Simulation summary

ordered Cd0.5Zn0.5S (space group I-42d) was studied in DFT-PBEsol, where its volume equals 21.8 Å³/atom. Within DFT (LDA), NaO (space group P63/mmc) is found to have a volume of 11.6 Å³/atom. As measured, NaO (P-62m) has a volume of 12.48 Å³/atom (diffraction). zinc-blende Si0.5Ge0.5 (P = 6 GPa) was studied in DFT-PBEsol, where its volume equals 19.9 Å³/atom. Within r²SCAN+SOC, HfPdIn (space group P63/mmc) is found to have a volume of 18.7 Å³/atom.